vdW-DF3-opt1 gives Na$_{2}$Li$_{2}$SeTe (space group No. 99) a mean atomic volume of 22.1 Å^3/atom.
Experiment gives CeCo3B2 (P6/mmm) a volume of 11.23 Å³/atom (diffraction). PBEsol gives CeCo3B2 (space group P6/mmm) a mean atomic volume of 10.7 Å^3/atom.
LDA gives Ca$_{2}$TiGeO$_{6}$ (space group No. 87) a mean atomic volume of 10.4 Å^3/atom.
LDA gives BaFeRhO6 (space group P312) a mean atomic volume of 13.3 Å^3/atom.